Computed values

## cubic LiPtGa2 (Fm-3m, cubic)
GGA-PBEsol results
atomic volume: 14.2 A^3/atom
experiment: volume = 13.87 Å³/atom (diffraction)

## trigonal ordered Cs0.5K0.5Br (P-3m1, trigonal)
r²SCAN results
remark: without LO-TO splitting
maximum zone-center phonon frequency (no LO-TO splitting): 126 cm⁻¹